Task: estimate the PBE result for C54 TiGe2 in Fddd.
Answer: lattice parameter a 5.071 Å, b 8.661 Å, unit-cell edge length c 8.832 Å, crystallographic density D_x 6.614 g/cm³, average distance from each atom to its closest neighbor 2.642 Å and minimum interatomic distance 2.642 Å
In the lab, it shows a = 8.611, b = 5.031, c = 8.789 Å (powder XRD, on the paper's own axes) and a density of 6.69 g/cm³ (TiSi2 type, X-ray).

Q: What does PBEsol give for Sb2Te3 in Immm, no. 71?
A: The lattice parameter a is 4.351 Å, the b is 6.224 Å and the unit-cell edge length c is 22.60 Å.

Task: estimate the PBE result for MgCdSTe in P3m1 (under +1% of biaxial strain in the (0001) plane (on the ordered crystal's own axes)).
Answer: lattice parameter a 4.427 Å and unit-cell edge length c 7.096 Å

Task: estimate the PBEsol result for SnGeBi2Te5 in P1, no. 1.
Answer: lattice parameter a 7.508 Å, b 7.568 Å, unit-cell edge length c 11.51 Å, crystallographic density D_x 7.118 g/cm³, average distance from each atom to its closest neighbor 2.950 Å and average distance from Sn to its 6 nearest neighbors 3.105 Å